Q: What does PET-OMat-S (machine-learned potential) give for PbCdSSe (Pmm2)?
A: The formation energy from the elements is -0.5 eV atom⁻¹.

Task: estimate the DFT (PBE) result for La<sub>4</sub>Fe<sub>3</sub>Si<sub>5</sub> (Amm2).
Answer: formation energy from the elements -0.5 eV atom⁻¹

Experiment gives ZnS (zinc blende, F-43m) a formation enthalpy of -49.2 kcal/mol (298 K).
Task: estimate the PET-OMAD-S (machine-learned potential) result for ZnS (P6<sub>3</sub>/mmc).
Answer: formation energy from the elements -0.5 eV atom⁻¹

Q: What does SevenNet-l3i5 (machine-learned potential) give for ordered Hf<sub>0.5</sub>Zr<sub>0.5</sub>NbO<sub>4</sub> (Pmm2)?
A: The formation energy from the elements is -2.8 eV atom⁻¹.

Q: What does r2SCAN meta-GGA give for ordered Na<sub>0.5</sub>Li<sub>0.5</sub>AlSe<sub>2</sub> (C222<sub>1</sub>) (remark: doubtful: it includes the strain energy of another functional's geometry)?
A: The formation energy from the elements is -1.2 eV atom⁻¹.

Task: estimate the r2SCAN meta-GGA result for Zr<sub>2</sub>Si<sub>3</sub>CGe<sub>4</sub> (R3m) (remark: doubtful: it includes the strain energy of another functional's geometry).
Answer: formation energy from the elements 0.3 eV atom⁻¹

Task: estimate the MACE-MPA-0 (machine-learned potential) result for Fe<sub>3</sub>PtNi<sub>8</sub> (C2/m).
Answer: formation energy from the elements -0.1 eV atom⁻¹

Q: What does PBE+D3(BJ) give for ordered Ge<sub>1.5</sub>Si<sub>1.5</sub>N<sub>4</sub> (C2) (remark: doubtful: it includes the strain energy of another functional's geometry)?
A: The formation energy from the elements is -0.6 eV atom⁻¹.

Q: What does DFT-LDA give for MoAl<sub>2</sub>B<sub>2</sub> (Imm2) (remark: doubtful: it includes the strain energy of another functional's geometry)?
A: The formation energy from the elements is 0.0 eV atom⁻¹.

Q: What does DFT (PBEsol) give for In<sub>3</sub>Li<sub>5</sub>O<sub>4</sub> (Pm)?
A: The formation energy from the elements is -1.3 eV atom⁻¹.

Task: estimate the DFT (PBEsol) result for ordered Sn<sub>0.5</sub>Si<sub>0.5</sub>O<sub>2</sub> (C222<sub>1</sub>) (remark: doubtful: it includes the strain energy of another functional's geometry).
Answer: formation energy from the elements -2.1 eV atom⁻¹

Q: What does revPBE give for Cs<sub>2</sub>TlPb<sub>3</sub>I<sub>9</sub> (P-3m1) (remark: doubtful: it includes the strain energy of another functional's geometry)?
A: The formation energy from the elements is -0.9 eV atom⁻¹.

In the lab, RuSi (phase not stated) shows a formation enthalpy of -84.098 kJ/mol.
Task: estimate the DFT-LDA result for FeSi-type RuSi (P213).
Answer: formation energy from the elements -0.7 eV atom⁻¹

Task: estimate the revPBE+D3(BJ) result for Cs<sub>2</sub>AgBiCl<sub>6</sub> (P4/mmm) (remark: doubtful: it includes the strain energy of another functional's geometry).
Answer: formation energy from the elements -1.4 eV atom⁻¹

Q: What does DFT (PBE) give for LiSbSe<sub>2</sub> (Cm) (remark: doubtful: it includes the strain energy of another functional's geometry)?
A: The formation energy from the elements is -0.6 eV atom⁻¹.

When PdSi (Pnma) is measured, the formation enthalpy is -57.8 kJ/mol.
Task: estimate the PET-OMAD-S (machine-learned potential) result for PdSi (I4/mcm).
Answer: formation energy from the elements -0.4 eV atom⁻¹

Q: What does PET-OMAD-S (machine-learned potential) give for Cu2ZnPbS4 (I-42m)?
A: The formation energy from the elements is -0.4 eV atom⁻¹.

Task: estimate the PET-MAD-S 1.6 (machine-learned potential) result for PbZnSSe (P-6m2) (remark: doubtful: it includes the strain energy of another functional's geometry).
Answer: formation energy from the elements -0.6 eV atom⁻¹

Task: estimate the r2SCAN meta-GGA result for Li<sub>2</sub>MnCr<sub>3</sub>O<sub>8</sub> (P6<sub>3</sub>mc) (remark: doubtful: it includes the strain energy of another functional's geometry).
Answer: formation energy from the elements -2.3 eV atom⁻¹

Task: estimate the PBE+U result for EuPr<sub>4</sub>ZnTl<sub>2</sub> (I4/mcm).
Answer: formation energy from the elements -0.2 eV atom⁻¹

Experiment gives LiAlO2 (P41212) a formation enthalpy of -1190 kJ/mol (298 K, Kubaschewski's thermochemical tables).
Q: What does MACE-MPA-0 (machine-learned potential) give for alpha-LiAlO<sub>2</sub>?
A: The formation energy from the elements is -2.9 eV atom⁻¹.

Task: estimate the RPBE+D3 result for Mg<sub>2</sub>CuO<sub>3</sub> (Immm) (remark: doubtful: it includes the strain energy of another functional's geometry).
Answer: formation energy from the elements -1.9 eV atom⁻¹

Q: What does PET-OMat-S (machine-learned potential) give for Ni<sub>12</sub>HgAl<sub>3</sub> (P4/mmm)?
A: The formation energy from the elements is -0.3 eV atom⁻¹.

Q: What does SevenNet-0 (machine-learned potential) give for ordered Mg<sub>0.5</sub>Zn<sub>0.5</sub>O (P3m1) (P3m1 order with 33% unlike pairs)?
A: The formation energy from the elements is -2.1 eV atom⁻¹.